DFT results

WC gives rutile ruthenium oxide a density of states within about 0.2 eV of the Fermi level of 0.565 states/eV per atom.
LDA predicts that a 2D form of CuSnO<sub>2</sub> (remark: doubtful) has a density of states within about 0.2 eV of the Fermi level of 0.221 states/eV per atom.
PBEsol gives B2 HfRu (Pm-3m, no. 221) a density of states within about 0.2 eV of the Fermi level of 0.232 states/eV per atom, a mean Fermi velocity of 7.083 10⁵ m/s, a shear modulus (Hill average) of 103.5 GPa, a Young's modulus (Hill average) of 267.3 GPa, an elastic constant C11 of 400.6 GPa and an elastic constant C12 of 119.2 GPa.
r2SCAN predicts that Zr5Al2C3 (R-3m) (+1.5% uniaxial strain along [11-20]) has a density of states within about 0.2 eV of the Fermi level of 0.276 states/eV per atom, an energy relative to the unstrained cell of 3.173 meV/atom and a uniaxial stress, positive in tension of 4.012 GPa.
PBEsol gives AuSb<sub>4</sub> (Ccce, no. 68) (remark: doubtful) a density of states within about 0.2 eV of the Fermi level of 0.437 states/eV per atom.
PW91 predicts that Pt<sub>2</sub>In<sub>3</sub> (P-3m1, no. 164) has a density of states within about 0.2 eV of the Fermi level of 0.257 states/eV per atom.
RPBE predicts that NbCrSe<sub>2</sub> (P-6m2, no. 187) (+2% equibiaxial strain in (10-10)) (remark: not the ground state) has a density of states within about 0.2 eV of the Fermi level of 0.412 states/eV per atom, a mean Fermi velocity of 3.255 10⁵ m/s, a spin polarisation near the Fermi level of 36.34 % and a largest spin moment on one atom of 3.773 μB.
As measured, FeGe (P6/mmm) has an ordered moment of 1.6 μB (single crystal, for Fe, 4.2 K, single-crystal neutron diffraction). WC gives hexagonal iron monogermanide (P6/mmm, no. 191) a density of states within about 0.2 eV of the Fermi level of 0.752 states/eV per atom, a spin polarisation near the Fermi level of -55.72 % and a largest spin moment on one atom of 1.349 μB.
PW91 predicts that CaGeCO (P3m1) has a density of states within about 0.2 eV of the Fermi level of 0.939 states/eV per atom and a mean Fermi velocity of 1.681 10⁵ m/s.
LDA gives palladium (uniaxial strain ε = +1% along [111]) a density of states within about 0.2 eV of the Fermi level of 2.147 states/eV per atom and a mean Fermi velocity of 2.970 10⁵ m/s.
PW91 predicts that Nb<sub>2</sub>SiS (Imm2, no. 44) (remark: doubtful) has a density of states within about 0.2 eV of the Fermi level of 0.192 states/eV per atom.
TPSS predicts that Cr4ZnSiC2 (P-6m2) has a density of states within about 0.2 eV of the Fermi level of 0.660 states/eV per atom.